Computed values

## Mg2 O3 Zn1 [I4/mmm, No. 139]
MACE-MPA-0 (machine-learned potential) results
cell volume per atom: 9.8 A^3/atom

## Ge1 O2 Pb1 [P4mm, No. 99]
rev-vdW-DF2 results
cell volume per atom: 16.5 A^3/atom

## Cr1 Cu1 Fe1 In1 [P4mm, No. 99], P = 4 GPa
SevenNet-l3i5 (machine-learned potential) results
remark: not the ground state
cell volume per atom: 14.1 A^3/atom

## rock salt SiC
r2SCAN+D3(BJ) results
cell volume per atom: 8.1 A^3/atom
expt.: SiC (24-layer polytype, R3m): volume 10.37 Å³/atom (diffraction)

## Al4 Mg1 O8 Zn1 [F-43m, No. 216], under biaxial strain of +3.6% in the (001) plane
rigid-ion Morse (force field) results
cell volume per atom: 9.5 A^3/atom

## Ge3Sn3N8 [C2]
GGA-PBEsol results
cell volume per atom: 12.9 A^3/atom

## Os1 Zr1 [Pm-3m, No. 221]
revPBE results
cell volume per atom: 17.9 A^3/atom
expt.: volume 17.37 Å³/atom (diffraction)

## Be1 O4 S1 [I-4, No. 82], uniaxially strained by -2% along [110]
PBE+D3(BJ) results
cell volume per atom: 11.4 A^3/atom
expt.: unstrained Be1 O4 S1 (I-4): volume 11.59 Å³/atom (diffraction)